compound	symmetry	system	method	volume per atom [Å^3/atom]	measured
Cu	Fm-3m	at 4.5 GPa	GFN1-xTB (tight binding)	13.2	Cu (Fm-3m) at ambient pressure: volume 11.83 Å³/atom (diffraction)
CsCl-type MgPd	-	-	MACE-MPA-0 (machine-learned potential)	16.1	volume 15.19 Å³/atom (diffraction)